Calculated properties

Crystal & Symmetry & System & Theory & V/N [A^3/atom] & measured \\
\hline
AgRhRu$_{6}$ & P2/m, no. 10 & - & PBEsol & 13.8 & - \\
InAl2Sb3 & Imm2 & - & SevenNet-0+D3(BJ) (machine-learned potential) & 31.0 & - \\
ordered Ga$_{0.6}$Al$_{0.4}$P$_{0.8}$Sb$_{0.2}$ & Imm2, no. 44 & +1.5% biaxial strain in the (001) plane & PBEsol & 22.1 & - \\
C$_{34}$H$_{54}$S$_{2}$ & P-1, no. 2 & - & HSE06+D3 & 8.2 & volume 8.61 Å³/atom (200 K, diffraction) \\
In$_{2}$O$_{7}$Si$_{2}$ & P2$_{1}$/m, no. 11 & - & PET-OMat-S (machine-learned potential) & 12.3 & In2O7Si2 (C2/m): volume 11.89 Å³/atom (300 K, diffraction) \\
PtRu$_{2}$Zr$_{3}$ & P4/mmm, no. 123 & +3% biaxial strain in the (001) plane & r2SCAN & 18.0 & - \\
B$_{2}$CaSe$_{6}$Sr$_{2}$ & C2/m, no. 12 & - & r2SCAN & 26.2 & - \\
1T-CrTe$_{2}$ & - & - & rev-vdW-DF2 & 25.2 & - \\
FeNi$_{2}$Ta & P4/mmm, no. 123 & - & r2SCAN & 12.1 & - \\
Al$_{5}$Sr$_{2}$Zn$_{3}$ & P-4m2, no. 115 & - & PET-MAD-S 1.6 (machine-learned potential) & 21.0 & - \\
FeGa$_{2}$MnNi$_{4}$ & P4/mmm, no. 123 & +2% uniaxial strain along [001] & r2SCAN & 11.8 & - \\
Ba$_{5}$OSb$_{2}$Se & P4/mmm, no. 123 & - & PBEsol & 35.8 & - \\